Computed values

[HSE06] As2 La1 Li3 in P-3m1: lattice constant a = 4.335 Å, lattice constant c = 7.037 Å, density = 4.488 g/cm³, mean distance to the nearest neighbour = 2.699 Å, shortest distance between two atoms = 2.600 Å [observed: a = 4.357 Å (single crystal, single-crystal X-ray diffraction)]
[HSE06] (0 0 1)-oriented Al1 Au1 S2 surface in C2/c, 5.8 Å slab: mean distance to the nearest neighbour = 2.289 Å, distance between the film's outermost nuclei = 4.333 Å, shortest distance between two atoms = 2.274 Å